rhombohedral indium gallium aluminum oxide In₃GaAl₄O₁₂ [R3, No. 146]
functional: r2SCAN
effective mass of electrons: 0.32 m₀

33R-silicon carbide [R3m, No. 160], under uniaxial strain of +1% in the [1-100] direction
functional: PBE
remark: doubtful: the k-points may have missed a band edge, or a crossing of bands
effective mass of electrons: 0.50 m₀
measured: unstrained SiC (phase not stated): electron mass = 0.6 m_e (mean value)

tetragonal cadmium tin oxide CdSnO₂ [P4mm, No. 99], at a pressure of 1 GPa
functional: vdW-DF-C09
remark: doubtful: it relaxed to a cell whose proportions differ from the given one's by over 8%
effective mass of electrons: 0.37 m₀

tausonite (strontium titanium oxide), at a pressure of 20 GPa
functional: rSCAN
effective mass of electrons: 0.55 m₀
measured: SrTiO3 (Pm-3m): electron mass = 1.5 mₑ (a cyclotron mass, at a low temperature, by quantum oscillations, on electron-doped single crystals)

WSe3 [P4/ncc], -1% biaxial strain in the (001) plane
functional: GFN1-xTB (tight binding)
remark: doubtful: it relaxed to a cell whose proportions differ from the given one's by over 8%
effective mass of electrons: 1.04 m₀

rhombohedral magnesium cadmium oxide MgCd₄O₅ [R3m, No. 160]
functional: rSCAN
effective mass of electrons: 0.10 m₀

SrAl2TiO6 [R32]
functional: PBE
effective mass of electrons: 1.33 m₀

orthorhombic barium hafnium titanium oxide Ba₃HfTi₂O₉ [Pmm2, No. 25]
functional: r2SCAN
effective mass of electrons: 0.88 m₀

Mg2HfTiO6 [Fm-3m]
functional: PBEsol
effective mass of electrons: 0.27 m₀

KAgI2 [P-3m1]
functional: SCAN
effective mass of electrons: 0.26 m₀

cubic lithium zinc phosphide (LiZnP) [F-43m, No. 216]
functional: mBJ
effective mass of electrons: 0.34 m₀

tetragonal hafnium tin oxide HfSnO₄ [P4/mmm, No. 123]
functional: PBEsol
effective mass of electrons: 0.22 m₀

InAl3P2As2 [P3m1], on the lattice of GaAl3P2As2
functional: optB88-vdW
effective mass of electrons: 0.34 m₀

tetragonal PbH₂GeO₄ [I-42d, No. 122]
functional: mBJ
effective mass of electrons: 1.81 m₀

orthorhombic indium aluminum nitride In₂AlN₃ [Cmc2₁, No. 36], (100) biaxial strain, ε = +0.75%
functional: PBEsol
effective mass of electrons: 0.10 m₀

La2S2Te [I4/mmm], at 4 GPa
functional: PBEsol
remark: doubtful
effective mass of electrons: 0.44 m₀